At the PBEsol level, InAlAsSb in R3m shows a volume per atom of 22.8 Å3/atom. According to PBEsol, monoclinic CoNi3HfZrSi4 in P2 has a volume per atom of 13.3 Å3/atom. At the PET-OMat-S (machine-learned potential) level, wurtzite boron monophosphide in P6_3mc shows a volume per atom of 11.8 Å3/atom. In the lab, BP (F-43m) shows a volume of 11.68 Å³/atom (diffraction). According to PET-OMat-S (machine-learned potential), D022 VAl3 in I4/mmm has a volume per atom of 14.7 Å3/atom. At the PBEsol level, cubic Cs3RbO2 in Pn-3m shows a volume per atom of 28.6 Å3/atom. According to LDA, tetragonal NbV2B3 in I4/mmm has a volume per atom of 10.2 Å3/atom. According to PBE, tetragonal BaSrO2 in P4/mmm has a volume per atom of 19.9 Å3/atom. According to vdW-DF, rock-salt magnesium selenide in Fm-3m has a volume per atom of 22.1 Å3/atom. According to r²SCAN+D4, rock-salt AlAs in Fm-3m has a volume per atom of 17.9 Å3/atom. In experiments on AlAs (F-43m), the volume is 22.67 Å³/atom (diffraction). At the MACE-MPA-0 (machine-learned potential) level, R8 elemental silicon in R-3 (remark: doubtful) shows a volume per atom of 18.4 Å3/atom. As measured, Si (Fd-3m) has a volume of 20.02 Å³/atom (298 K, diffraction). According to revPBE+D3(BJ), monoclinic Se2S in C2 has a volume per atom of 22.5 Å3/atom. At the PET-OMat-S (machine-learned potential) level, cubic Li4Zn4AsP3 in P-43m shows a volume per atom of 16.3 Å3/atom. At the PET-OMat-S+D3(BJ) (machine-learned potential) level, wurtzite cadmium(II) sulfide in P6_3mc shows a volume per atom of 25.2 Å3/atom. In experiments on CdS (P63mc), the volume is 25.12 Å³/atom (diffraction). According to PBEsol, tetragonal LaRh2B2C in I4/mmm has a volume per atom of 12.7 Å3/atom. According to PBE, wurtzite GaAs in P63mc has a volume per atom of 23.7 Å3/atom. Experimentally, GaAs (F-43m) has a volume of 22.59 Å³/atom (diffraction). At the PET-OMAD-S+D3(BJ) (machine-learned potential) level, γ-gallium monoselenide in R3m shows a volume per atom of 22.9 Å3/atom. Measurements on GaSe (P63/mmc) find a volume of 24.13 Å³/atom (diffraction). According to PBE, monoclinic MnFe2CoNi2 in P2/m has a volume per atom of 11.7 Å3/atom. At the SevenNet-0+D3(BJ) (machine-learned potential) level, monoclinic Li8Ge2SO7 in Pm shows a volume per atom of 10.5 Å3/atom. According to SevenNet-0 (machine-learned potential), tetragonal K2La2Zr3SnO12 in I4mm has a volume per atom of 14.4 Å3/atom. According to PBEsol, CuPt-type InAlP2 has a volume per atom of 22.8 Å3/atom. According to MACE-MPA-0 (machine-learned potential), orthorhombic TaNiSi2 in Pmn2_1 has a volume per atom of 13.1 Å3/atom. At the LDA level, orthorhombic CoFe2 in Cmmm shows a volume per atom of 10.6 Å3/atom. According to MACE-MPA-0 (machine-learned potential), tetragonal RbK2TaO8 in I-4 has a volume per atom of 17.0 Å3/atom. According to PBEsol, tetragonal Au2CuSn in P4mm has a volume per atom of 17.4 Å3/atom.